DFT-PBE gives NbSeF2 (#123) a compression modulus of 91 GPa. PW91 predicts that rock-salt BaS (Fm-3m) (+1% uniaxial strain along [110]) has a volume per atom of 33.7 Å3/atom. As measured, unstrained BaS (Fm-3m) has a volume of 32.58 Å³/atom (diffraction). DFT-PBEsol gives CdY2S4 thiospinel a ΔHf of -1.70 eV per atom. PET-MAD-S 1.6 (machine-learned potential) predicts that Sn3C2Ge (#156) (remark: without LO-TO splitting) has a highest phonon wavenumber at q = 0 (without LO–TO splitting) of 598 cm⁻¹. HSE06@PBE gives Pb2MoWO8 (#82) a theoretical smallest direct gap of 4.156 eV. SevenNet-l3i5 (machine-learned potential) predicts that SnSi2Ge3 (#44) (-3% [010] uniaxial strain, lateral dimensions fixed) (remark: without LO-TO splitting) has a highest phonon wavenumber at q = 0 (without LO–TO splitting) of 365 cm⁻¹. DFT (r2SCAN) gives Au2CuInSn4 (#10) a ΔHf of -0.02 eV per atom. DFT-PBE predicts that CdZn4S4Te (#160) has a volume per atom of 22.9 Å3/atom.